Calculated properties

LiTi$_2$V$_2$O$_6$ (space group C2/m); HSE06; maximum on-site magnetic moment: 2.08 Bohr magnetons; saturation magnetisation μ_0M_s: 0.00 T; energetic preference for ferromagnetism over the lowest-lying alternative ordering: -169 meV per magnetic atom
CsCr$_2$S$_2$F (space group P4/mmm); r²SCAN+rVV10; maximum on-site magnetic moment: 3.09 Bohr magnetons; saturation magnetisation μ_0M_s: 0.00 T; modulus of the electron spin polarization P(E$_F$): 0.0 %; energetic preference for ferromagnetism over the lowest-lying alternative ordering: -82 meV per magnetic atom
Ni3Ga (space group P63/mmc); r²SCAN+rVV10; maximum on-site magnetic moment: 0.32 Bohr magnetons; saturation magnetisation μ_0M_s: 0.22 T; modulus of the electron spin polarization P(E$_F$): 67 %; energetic preference for ferromagnetism over the lowest-lying alternative ordering: 13 meV per magnetic atom; vs lab value: Ni3Ga (Pm-3m): saturation moment per atom = 0.029 μB (doped with 0.1 at.% Fe; printed per Fe atom, magnetization)
Cs$_3$CoI$_5$ (space group Fm-3m); GGA-PBE; maximum on-site magnetic moment: 2.31 Bohr magnetons; saturation magnetisation μ_0M_s: 0.00 T; energetic preference for ferromagnetism over the lowest-lying alternative ordering: -1 meV per magnetic atom
Ta3Co3B2P (space group P-62m); r²SCAN; maximum on-site magnetic moment: 0.63 Bohr magnetons; saturation magnetisation μ_0M_s: 0.21 T; modulus of the electron spin polarization P(E$_F$): 35 %; energetic preference for ferromagnetism over the lowest-lying alternative ordering: 6 meV per magnetic atom
MnSb$_2$O$_4$ (space group P4$_2$/mbc); r²SCAN; maximum on-site magnetic moment: 4.14 Bohr magnetons; saturation magnetisation μ_0M_s: 0.00 T; energetic preference for ferromagnetism over the lowest-lying alternative ordering: -39 meV per magnetic atom; vs lab value: ordered moment = 4.32 μB (for Mn, 5 K, neutron powder diffraction)
FeTi2MoO7 (space group P-1); r²SCAN+U (remark: the magnetic order is undecided); maximum on-site magnetic moment: 3.40 Bohr magnetons; saturation magnetisation μ_0M_s: 0.19 T; energetic preference for ferromagnetism over the lowest-lying alternative ordering: -41 meV per magnetic atom
Gd$_3$Pd$_6$Si$_4$ (space group Cmmm); r²SCAN (remark: the magnetic order is undecided); maximum on-site magnetic moment: 7.11 Bohr magnetons; saturation magnetisation μ_0M_s: 0.00 T; modulus of the electron spin polarization P(E$_F$): 0.0 %; energetic preference for ferromagnetism over the lowest-lying alternative ordering: -1 meV per magnetic atom
olivine-type Fe$_2$SiSe$_4$; r²SCAN+rVV10; maximum on-site magnetic moment: 3.39 Bohr magnetons; saturation magnetisation μ_0M_s: 0.00 T; energetic preference for ferromagnetism over the lowest-lying alternative ordering: -92 meV per magnetic atom; vs lab value: ordered moment = 4.04 μB (olivine-type orthorhombic, for Fe, 80 K, powder neutron diffraction)
EuCo$_2$Os$_2$B$_4$ (space group P-4); GGA-PBE; maximum on-site magnetic moment: 6.51 Bohr magnetons; saturation magnetisation μ_0M_s: 0.00 T; modulus of the electron spin polarization P(E$_F$): 0.0 %; energetic preference for ferromagnetism over the lowest-lying alternative ordering: -1 meV per magnetic atom
Ba$_3$Cr$_3$N$_8$ (space group P3m1); r²SCAN; maximum on-site magnetic moment: 1.67 Bohr magnetons; saturation magnetisation μ_0M_s: 0.00 T; modulus of the electron spin polarization P(E$_F$): 100 %; energetic preference for ferromagnetism over the lowest-lying alternative ordering: 35 meV per magnetic atom
GdNbB$_4$ (space group P6/mmm); r²SCAN; maximum on-site magnetic moment: 7.00 Bohr magnetons; saturation magnetisation μ_0M_s: 1.29 T; modulus of the electron spin polarization P(E$_F$): 12 %; energetic preference for ferromagnetism over the lowest-lying alternative ordering: 6 meV per magnetic atom